First-principles data

1. In2AlP2As in P3m1: r²SCAN calculated smallest direct gap 1.467 eV
2. K2CdSiSe4 in I-42m: PBEsol calculated smallest direct gap 1.466 eV
3. Ga4PAsSb2 in Pmm2: HSE06 calculated smallest direct gap 0.695 eV
4. Sc2GeSe4 in C2/m: revPBE0 calculated smallest direct gap 2.243 eV
5. B4P3N in Imm2, +3% biaxial strain in the (010) plane, other dimensions held: evGW@r2SCAN calculated smallest direct gap 1.466 eV
6. BaB2PbO6 in R-3, +3% biaxial strain in the (10-10) plane: PBEsol calculated smallest direct gap 2.340 eV
7. InGa3Se4Te2 in Cm: evGW@r2SCAN calculated smallest direct gap 2.006 eV
8. MgHgS2 in P-4m2: DD-r2SCANH calculated smallest direct gap 2.412 eV
9. MgHgC4N4S4 in I-4: DD-RSH-CAM calculated smallest direct gap 5.433 eV
10. h-BN, +1.5% shear strain between [11-20] and [1-100]: HISS calculated smallest direct gap 6.722 eV; vs measured: BN (hexagonal (h-BN), P63/mmc): smallest direct gap = 6.4 eV (film, 300 K, photocurrent spectroscopy)
11. BaCaTe2 in R3m: r²SCAN calculated smallest direct gap 2.429 eV
12. RbScGeCl6 in P312, -0.75% biaxial strain in the (10-10) plane: evGW0@r2SCAN calculated smallest direct gap 6.476 eV
13. AlBN2 in P3m1, at 4 GPa: PBEsol0 calculated smallest direct gap 7.445 eV
14. In4AsP3 in Cm: HSE12s calculated smallest direct gap 1.194 eV
15. RbCuS in P63/mmc: SCAN calculated smallest direct gap 0.727 eV
16. BiN2F5 in Immm, on the lattice of SbN2F5: DSH+SOC calculated smallest direct gap 8.503 eV
17. CdZnS2 in P63mc: GW (G0W0 from HSE06) calculated smallest direct gap 2.904 eV
18. Tl2SCl6 in Fm-3m: HSE06 calculated smallest direct gap 2.981 eV
19. CsKNaSb in P-3m1: DD-r2SCANH calculated smallest direct gap 1.420 eV
20. Rb2ZnSnTe4 in I-42m: MS2 calculated smallest direct gap 1.504 eV
21. Sc5Al2N7 in R-3m, +0.5% biaxial strain in the (0001) plane: HSE06 calculated smallest direct gap 2.487 eV
22. CdBe7S5Se3 in P3m1, +1% biaxial strain in the (0001) plane: DD-r2SCANH calculated smallest direct gap 3.678 eV
23. zinc-blende BeS in F-43m: GW (G0W0 from r2SCAN) calculated smallest direct gap 7.509 eV
24. 2H-AgAlO2: HSE06 calculated smallest direct gap 4.141 eV
25. CsMgTlF4 in I4mm: PBEsol calculated smallest direct gap 4.306 eV
26. Ga2AlAs3 in Pmm2: LDA calculated smallest direct gap 0.760 eV
27. Ag2HgGeS2TeSe in P1: HSE06 calculated smallest direct gap 0.758 eV
28. Al5P3AsSb in R3m: r2SCAN0 calculated smallest direct gap 2.418 eV
29. GaVO4 in F-43m: HSE06 calculated smallest direct gap 5.439 eV
30. InAl2P2As in Imm2: HSE06 calculated smallest direct gap 1.888 eV
31. β-BeO, at 5 GPa: PBEsol calculated smallest direct gap 7.296 eV; vs measured: BeO (P63mc) at ambient pressure: band gap = 10.5 eV (300 K, average over anisotropy)
32. Cd3Zn3S2Te4 in P3m1: evGW0@r2SCAN calculated smallest direct gap 1.103 eV